First-principles data

| formula | space group | functional | result | experiment |
|---|---|---|---|---|
| orthorhombic Zn$_2$TeO$_3$Br$_2$ | #56 | r2SCAN+rVV10 | field gradient Vzz (Te) -45.9 ×10²¹ V/m²; field gradient's asymmetry (Te) 0.10 | - |
| LTT NiLa$_2$O$_4$ | - | DFT-r2SCAN | mean spins with what they induce (Ni) 1.82 μB | - |
| LuTa7O19 | P-6c2 | DFT-r2SCAN | mean electron mass 3.50 electron masses | - |
| monoclinic Sn$_6$Ni$_4$La$_{11}$ | #12 | DFT-r2SCAN | states at Fermi level with spin-orbit coupling 0.48 per eV per atom | - |
| orthorhombic InAu$_5$Mg$_6$ | #71 | DFT-r2SCAN | reflectance (450 nm) 88 %; reflectance (550 nm) 89 %; reflectance (633 nm) 88 %; reflectance (650 nm) 88 % | - |
| ZrTi2Rh | P4/mmm | DFT-r2SCAN | bulk modulus 134 GPa | - |
| rhombohedral SnSe$_2$ | #166 | r2SCAN+rVV10 shifted to the HSE06 gap | refractive index at long wavelengths 2.91; electronic permittivity 8.49; refractive index at 589 nm 3.28; birefringence at long wavelengths 0.186; birefringence at 589 nm 0.161; onset of direct absorption at 1 per μm 1.76 eV | SnSe2 (CdI2 type, P-3m1): size of the birefringence 0.38 (single crystal, at 1000 nm); SnSe2 (P-3m1): refractive index 3.26 (at 589 nm, middle principal value), electronic permittivity 10.7 (in the basal plane) |
| tetragonal In$_3$Rh$_4$Nb | #139 | DFT-r2SCAN | nearest neighbours (Nb–Rh) 2.73 Å; nearest neighbours (Rh–In) 2.73 Å | - |
| trigonal EuLaNaH$_6$ | #143 | DFT-r2SCAN | energy of formation -0.59 eV per atom | - |
| orthorhombic CuCaAsO$_4$ | #74 | DFT-r2SCAN | electron density of states mass 0.81 m_e; effective density of conduction states at 300 K 1.8e+19 per cm³; distance to the next conduction band 0.68 eV; hole mass 1.4 m_e; hole density of states mass 2.0 m_e; effective density of valence states at 300 K 7.1e+19 per cm³ | - |
| orthorhombic FeMn$_3$Ta$_4$ | #47 | DFT-r2SCAN | magnetisation 0.080 T; spin polarisation at Fermi level 56 % | - |
| tetragonal Ga$_4$Mn$_2$Hf | #139 | DFT-r2SCAN | quadrupole coupling size (Mn) 44.4 MHz; highest NQR line (Mn) 13.3 MHz; field gradient Vzz (Ga) 4.15 ×10²¹ V/m²; field gradient's asymmetry (Ga) 0.49; quadrupole coupling size (Ga) 17.2 MHz; highest NQR line (Ga) 8.92 MHz | - |